When RuAl (Pm-3m) is measured, the density is 7.95 g/cm³ (B2) and a = 2.992 Å (diffraction). GGA-PBEsol predicts that CsCl-type RuAl has a density of 8.067 g/cm³, a mean distance to the nearest neighbour of 2.577 Å, a lattice constant a of 2.976 Å and a mean distance from the Al site to its 8 nearest neighbours of 2.577 Å. r²SCAN gives TaW₂Mo [F4̄3m] an electron-phonon coupling constant λ of 0.206 and an electrons' mean free path at 300 K of 20.97 nm. In experiments on AuAl2 (Fm-3m), the density is 7.71 g/cm³ (fcc, X-ray density from lattice constant) and a = 6.01 Å (fluorite type). GGA-PBEsol gives purple gold (AuAl₂) a density of 7.713 g/cm³, a mean distance to the nearest neighbour of 2.598 Å, a lattice constant a of 6.001 Å and a mean distance from the Au site to its 8 nearest neighbours of 2.598 Å. GGA-PBEsol predicts that D022 TiAl₃ (+0.75% equibiaxial strain in (001)) has a resistivity times mean free path, ρλ (in the basal plane) of 14.11 10⁻¹⁶ Ω m², a resistivity times mean free path, ρλ (along c) of 14.81 10⁻¹⁶ Ω m², an energy relative to the unstrained cell of 1.599 meV/atom and a mean in-plane stress, positive in tension of 1.982 GPa.